Q: What does SevenNet-0 (machine-learned potential) give for TbAg₂Si₂ (No. 139)?
A: The volume per atom is 18.8 Å^3/atom.
Experiment gives TbAg2Si2 (I4/mmm) a volume of 18.29 Å³/atom (diffraction).

Q: What does DFT-r2SCAN give for S substituting for N (site 2 of 3) in In4N3P (Pm) (1 in 12)?
A: The substitution energy E_sub is -0.93 eV.

Task: estimate the EAM (force field) result for a (001)-oriented Co₂Ag₂Cu surface (No. 12) (film thickness 16.6 Å).
Answer: E_surf 1.25 J m⁻²

Task: estimate the DFT-HSE06 result for CdZn₄O₅ (No. 44).
Answer: a-axis length 3.286 Å, length of lattice vector b 16.59 Å and unit-cell parameter c 4.655 Å